Q: What does r2SCAN with spin–orbit coupling give for Mg2ZnAs2 (space group Ibam)?
A: The r2SCAN band gap with spin-orbit coupling is 0.23 eV.

Q: What does r2SCAN with spin–orbit coupling give for BaAg2GeSe2S2 (space group C2)?
A: The r2SCAN band gap with spin-orbit coupling is 0.69 eV.

Task: estimate the r2SCAN with spin–orbit coupling result for ordered Mg0.25Cd0.75O (space group P-43m).
Answer: r2SCAN band gap with spin-orbit coupling 0.85 eV

Q: What does r2SCAN with spin–orbit coupling give for BaHfWN4 (space group P21/m)?
A: The r2SCAN band gap with spin-orbit coupling is 2.39 eV.

Q: What does r2SCAN with spin–orbit coupling give for Fr4PoS (space group P4/mmm)?
A: The r2SCAN band gap with spin-orbit coupling is 1.14 eV.

Q: What does r2SCAN with spin–orbit coupling give for C16H26Cl4N2O8Pt (space group P-1)?
A: The r2SCAN band gap with spin-orbit coupling is 2.38 eV.

Task: estimate the r2SCAN with spin–orbit coupling result for SrCa2ZnSe4 (space group Cmcm).
Answer: r2SCAN band gap with spin-orbit coupling 2.21 eV

Task: estimate the r2SCAN with spin–orbit coupling result for Sr2MgMoO6 (space group I4/m).
Answer: r2SCAN band gap with spin-orbit coupling 2.56 eV
As measured, it has a band gap of 2.7 eV (powder, diffuse reflectance).

Q: What does r2SCAN with spin–orbit coupling give for Sr4Hf3TiO12 (space group P-1)?
A: The r2SCAN band gap with spin-orbit coupling is 3.18 eV.

Q: What does r2SCAN with spin–orbit coupling give for ordered In0.5Ga0.5N (space group Pmc21)?
A: The r2SCAN band gap with spin-orbit coupling is 0.85 eV.
In experiments on In0.5Ga0.5N (alloy, wurtzite, P63mc), the band gap is 1.75 eV (film, 295 K, optical absorption).

Task: estimate the r2SCAN with spin–orbit coupling result for Ba3SnS4 (space group Pmm2).
Answer: r2SCAN band gap with spin-orbit coupling 0.95 eV

Q: What does r2SCAN with spin–orbit coupling give for Sr2SF2 (space group P-3m1)?
A: The r2SCAN band gap with spin-orbit coupling is 3.88 eV.

Task: estimate the r2SCAN with spin–orbit coupling result for Li2ZnN2H2 (space group Pbcn).
Answer: r2SCAN band gap with spin-orbit coupling 2.27 eV

Q: What does r2SCAN with spin–orbit coupling give for cadmium oxyorthosilicate (Cd3SiO5) (space group P4/nmm)?
A: The r2SCAN band gap with spin-orbit coupling is 1.55 eV.

Q: What does r2SCAN with spin–orbit coupling give for Cs2Pb3 (space group C2/c)?
A: The r2SCAN band gap with spin-orbit coupling is 0.11 eV.

Q: What does r2SCAN with spin–orbit coupling give for Ca2SiTe4 (space group Pnma)?
A: The r2SCAN band gap with spin-orbit coupling is 1.49 eV.

Task: estimate the r2SCAN with spin–orbit coupling result for SrCd3Cl8 (space group R-3m).
Answer: r2SCAN band gap with spin-orbit coupling 4.04 eV

Task: estimate the r2SCAN with spin–orbit coupling result for Cs2YGaI6 (space group Fm-3m).
Answer: r2SCAN band gap with spin-orbit coupling 2.72 eV

Task: estimate the r2SCAN with spin–orbit coupling result for double perovskite Sr2MgUO6.
Answer: r2SCAN band gap with spin-orbit coupling 2.09 eV

Task: estimate the r2SCAN with spin–orbit coupling result for C2H4Cl2Pt (space group P-1).
Answer: r2SCAN band gap with spin-orbit coupling 2.36 eV

Q: What does r2SCAN with spin–orbit coupling give for SrCaSn (space group F-43m)?
A: The r2SCAN band gap with spin-orbit coupling is 0.76 eV.

Q: What does r2SCAN with spin–orbit coupling give for Sn2OF5 (space group C2/m)?
A: The r2SCAN band gap with spin-orbit coupling is 2.54 eV.

Q: What does r2SCAN with spin–orbit coupling give for RbLaSe2 (space group R-3m)?
A: The r2SCAN band gap with spin-orbit coupling is 2.50 eV.

Task: estimate the r2SCAN with spin–orbit coupling result for VO2F (space group P1).
Answer: r2SCAN band gap with spin-orbit coupling 1.88 eV